Calculated properties

PBEsol+D3(BJ) run on (100)-oriented AgAl surface [P2/m], 3.7 Å thin film finished: D(E) averaged from about 0.2 eV below to about 0.2 eV above EF = 0.306 states/eV per atom
DFT (r2SCAN) run on (110)-oriented Li surface [Im-3m], 9.7 Å thin film finished: D(E) averaged from about 0.2 eV below to about 0.2 eV above EF = 0.473 states/eV per atom
DFT-PBEsol run on (0001)-oriented hcp Cd surface, 15.9 Å thin film (remark: doubtful) finished: D(E) averaged from about 0.2 eV below to about 0.2 eV above EF = 0.210 states/eV per atom
DFT-PBE run on β-Co finished: D(E) averaged from about 0.2 eV below to about 0.2 eV above EF = 1.120 states/eV per atom, average Fermi velocity = 3.812 10⁵ m/s, spin polarisation near the Fermi level = -73.31 %, highest spin moment of any atom = 1.673 Bohr magnetons; vs experiment: Co (cubic close-packed (fcc), nanocrystalline, Fm-3m): ordered moment 1.8 μB (film, 21.6 nm, for Co, 300 K, SQUID magnetometry)
DFT-PBE run on La3Mg, slab model of the (111) surface, roughly 12 Å in thickness, outermost La sites occupied by Y (remark: doubtful) finished: D(E) averaged from about 0.2 eV below to about 0.2 eV above EF = 1.656 states/eV per atom
DFT-PBE run on (11-20)-oriented PbSiGe2 surface [R3m], 6.3 Å thin film finished: D(E) averaged from about 0.2 eV below to about 0.2 eV above EF = 0.281 states/eV per atom
rev-vdW-DF2 run on MnNiSe2 [R3m], sheet, 2 layers finished: D(E) averaged from about 0.2 eV below to about 0.2 eV above EF = 0.526 states/eV per atom, spin polarisation near the Fermi level = 47.57 %, highest spin moment of any atom = 3.186 Bohr magnetons
DFT-PBE run on (110)-oriented CaF2-type CoSi2 surface, 3.8 Å thin film finished: D(E) averaged from about 0.2 eV below to about 0.2 eV above EF = 0.641 states/eV per atom